Simulation summary

BeSiCTe in R3m, two-dimensional crystal, 1 layer; DFT-LDA (remark: doubtful: it includes the strain energy of another functional's geometry); formation energy from the elements: 0.69 eV per atom
InGa2Sb3 in I-4m2; PET-OMat-S (machine-learned potential); formation energy from the elements: -0.12 eV per atom
Ni3Cu3Sn2 in P-6m2; MACE-MPA-0 (machine-learned potential); formation energy from the elements: -0.10 eV per atom
TiRuSi in Pnma; PET-OMAD-S (machine-learned potential); formation energy from the elements: -0.85 eV per atom
GaInAsSb in R3m; GGA-PBEsol; formation energy from the elements: -0.10 eV per atom
Na3PSe4 in P-421c; GGA-PBE; formation energy from the elements: -0.76 eV per atom
InGa2N3 in Cmc21; PET-OMat-S (machine-learned potential); formation energy from the elements: -0.32 eV per atom
AuInTe2 in R3m; GGA-PBE; formation energy from the elements: -0.23 eV per atom
VPBr in P3m1; DFT-LDA (remark: doubtful: it includes the strain energy of another functional's geometry); formation energy from the elements: -0.50 eV per atom
AlInPSb in Cm; PET-MAD-S 1.6 (machine-learned potential); formation energy from the elements: -0.33 eV per atom
GeScSbSe4 in R3m; PBE+D2 (remark: doubtful: it includes the strain energy of another functional's geometry); formation energy from the elements: -0.44 eV per atom
ZnSiO3 in Cm; GGA-PBEsol; formation energy from the elements: -2.05 eV per atom [experimental value: ZnSiO3 (phase not stated): formation enthalpy -1260 kJ/mol, or -2.612 eV/atom (298 K)]
GeSi3 in P21/m; RPBE (remark: doubtful: it includes the strain energy of another functional's geometry); formation energy from the elements: 0.03 eV per atom
ZrTe2 in P-3m1, two-dimensional crystal, 1 layer; PBE+D3(BJ); formation energy from the elements: -0.73 eV per atom
GeBi2Sb2Te7 in P3m1; GGA-PBE (remark: doubtful: it includes the strain energy of another functional's geometry); formation energy from the elements: -0.16 eV per atom
MgCd3Zn2O6 in Cm; GGA-PBEsol; formation energy from the elements: -1.41 eV per atom
HfSn4S10 in C2/m, two-dimensional crystal, 1 layer; DFT-LDA (remark: doubtful: it includes the strain energy of another functional's geometry); formation energy from the elements: -0.66 eV per atom
TiNb2Al8 in C2/m; DFT-LDA (remark: doubtful: it includes the strain energy of another functional's geometry); formation energy from the elements: -0.33 eV per atom
SnPb2SeTe2 in P-3m1; PET-OMAD-S (machine-learned potential); formation energy from the elements: -0.40 eV per atom
LiZn in Pm-3m; GGA-PBEsol; formation energy from the elements: -0.11 eV per atom
Ge5STe4 in Cm; PET-OMat-S (machine-learned potential); formation energy from the elements: -0.11 eV per atom
AlGa2PAs2 in Imm2; SevenNet-l3i5 (machine-learned potential); formation energy from the elements: -0.44 eV per atom
Ga5P2As3 in R3m; GGA-PBE; formation energy from the elements: -0.37 eV per atom
Sr2ZrTiO6 in I4/m; GGA-PBEsol (remark: doubtful: it includes the strain energy of another functional's geometry); formation energy from the elements: -3.29 eV per atom
ScNbRu2Si2 in Pmn21; GGA-PBE; formation energy from the elements: -0.77 eV per atom
WSnTe4 in Imma; optB88-vdW; formation energy from the elements: -0.01 eV per atom
Si3Ge3N8 in Pm; r²SCAN; formation energy from the elements: -0.71 eV per atom
Na2TaNbO6 in R3; MACE-MPA-0 (machine-learned potential); formation energy from the elements: -2.70 eV per atom
MgCdAlGa3O8 in R3m; GGA-PBEsol; formation energy from the elements: -2.18 eV per atom
TiAl in Pmmm; GGA-PBEsol; formation energy from the elements: -0.20 eV per atom [experimental value: TiAl (P4/mmm): formation enthalpy -72.7 kJ/mol]
LaAuAl3 in I4mm; vdW-DF-cx (remark: doubtful: it includes the strain energy of another functional's geometry); formation energy from the elements: -0.65 eV per atom
MgSnPb3Se3Te2 in Cm; SevenNet-0 (machine-learned potential); formation energy from the elements: -0.58 eV per atom